WC gives Ru5Rh [C2/m] a N(E) within ~0.4 eV of EF of 0.889 states/eV per atom.

r2SCAN meta-GGA predicts that HfZr2Ni4Ge4 [Immm] (+1% [100] uniaxial strain) has a V/N of 14.9 Å3/atom.

DFT-LDA predicts that Cs2O [Pnnm] (remark: doubtful: it includes the strain energy of another functional's geometry) has a total energy with respect to the R-3m structure of 67.11 meV atom⁻¹.

r²SCAN+D3(BJ) gives C10H8N2S [P-1] a length of lattice vector a of 5.575 angstrom, a cell length c of 10.29 angstrom, a crystallographic density Dx of 1.482 g/cm³, an average nearest-neighbor distance of 1.169 angstrom, a minimum distance from H to its nearest neighbors of 1.079 angstrom and a longest H–neighbour distance in the first coordination sphere of 1.087 angstrom. In the lab, it shows a = 5.628, b = 8.359, c = 10.3 Å (120 K, X-ray diffraction, on the paper's own axes).

rMS-RPBEl gives ReZrSe4 [Cmmm] a N(E) within ~0.2 eV of EF of 0.616 states/eV per atom, a spin polarization near the Fermi level of -12.32 % and a maximum local spin moment of 0.982 μB.

HSE06 hybrid DFT predicts that ZnHfN2 [I41/amd] has a calculated Eg^dir of 2.890 eV and a median of the optical transition energies of 6.597 eV.

r²SCAN+D3(BJ) predicts that Ga2O2ClBr [Pmm2] has an electron band mass of 0.33 m_e.

SevenNet-0 (machine-learned potential) gives Ag2SiSe3 [Cmc21] a K0 of 36 GPa.

HSE06 hybrid DFT predicts that Ir4SiGe [Pmn21] has a formation energy of -0.42 eV/atom.

GGA-PBEsol predicts that Zr2Ti2Fe2As3 [P1] has a formation energy of -0.83 eV/atom.

rev-vdW-DF2 predicts that AgCrP2S6 [P2/c] (+2.4% [001] uniaxial strain) (remark: not the ground state) has a maximum local spin moment of 2.827 μB, an energy relative to the unstrained structure of 3.111 meV atom⁻¹ and an applied uniaxial stress (σ > 0 for tension) of 2.107 GPa.

HSE06 hybrid DFT gives KH2PO4 [Fdd2] a calculated Eg^dir of 7.337 eV. When KH2PO4 (tetragonal paraelectric, I-42d) is measured, the band gap is 7.6 eV.

DFT-LDA predicts that MgHF [I41md] (remark: doubtful: it includes the strain energy of another functional's geometry) has an energy relative to the Pmn21 ordering of -3.002 meV atom⁻¹.

GGA-PBEsol predicts that epsilon-Bi2O3 (biaxially strained by -3.6% in the (001) plane, cell otherwise fixed) has an electron band mass of 0.52 m_e.

r2SCAN meta-GGA predicts that Ni5CuAl4 [P4/mmm] has a K0 of 180 GPa.

r2SCAN meta-GGA gives Ti4InN2S [P-6m2] a formation energy of -1.50 eV/atom.